First-principles data

Q: What does r²SCAN give for orthorhombic CoFeAs2 in Pmn21 (remark: the magnetic order is undecided)?
A: The net magnetic moment μ is 0.24 μ_B/atom.

Q: What does r2SCAN, with faces that a learned potential relaxed and DFT didn't give for trigonal NbCuF6 in P-31c?
A: The 5 nm particle formation energy from slabs optimized with a machine learning potential rather than DFT is -2.805 eV/atom.

Q: What does r2SCAN+rVV10 give for monoclinic AsTe3 in C2 (non-spin-polarized)?
A: The average volume per atom is 30.4 Å³ per atom.

Task: estimate the r2SCAN+rVV10 result for CsPd3Te2 in R-3m.
Answer: volumetric mass density 6.68 g/cc, atomisation energy per atom 3.23 eV/atom and DOS(E_F) 1.105 per eV per atom

Q: What does r²SCAN give for tetragonal IrRhLiSi2 in P4/nmm?
A: The average volume per atom is 15.6 Å³ per atom.

Task: estimate the r²SCAN result for KCu5S3 in P4/nbm.
Answer: average volume per atom 16.1 Å³ per atom

Q: What does VASP (PBEsol with hybrid band edges) give for Mg-doped Ga2O3 (10^18.5 cm⁻³) grown at 1300 °C with an anion share of 1?
A: The acceptor ionization energy is 1.14 eV.

Task: estimate the r²SCAN result for tetragonal MgCs3H5 in P4/mmm.
Answer: formation energy from the elements -0.29 eV/atom

Q: What does r²SCAN give for rhombohedral La2NaH2S2 in R-3m?
A: The formation energy from the elements is -1.51 eV/atom.

Q: What does GGA-PBE give for orthorhombic Au2Cu2Ba3 in Immm?
A: The formation energy from the elements is -0.38 eV/atom.

Task: estimate the VASP (PBEsol with hybrid band edges) result for silicon grown at 1200 °C under a hydrogen partial pressure of 10^−3 bar with gallium and tin concentrations of 10^20.4 and 10^20 cm⁻³ respectively.
Answer: base-10 logarithm of the hole concentration per cm³ 20.40 and acceptor ionization energy 0.0431 eV

Q: What does our DFT code (PBEsol) give for Si: silicon with 5 H added, structure af0cd8?
A: The ΔE vs. initial structure is 0.08 eV.

Task: estimate the GGA-PBE result for hexagonal Cu5Sr in P6/mmm.
Answer: average volume per atom 16.3 Å³ per atom
Experiment gives it a volume of 16.21 Å³/atom (diffraction).

Task: estimate the HSE06 result for cubic PaLiO3 in Pm-3m.
Answer: theoretical min. direct gap 4.44 eV

Task: estimate the r²SCAN result for AlB2-type ZrB2.
Answer: formation energy from the elements -1.06 eV/atom
In experiments on it, the formation enthalpy is -78 kcal/mol (hexagonal).

Q: What does r²SCAN give for monoclinic Zn4Ni3Co2 in P2/m?
A: The average volume per atom is 11.6 Å³ per atom.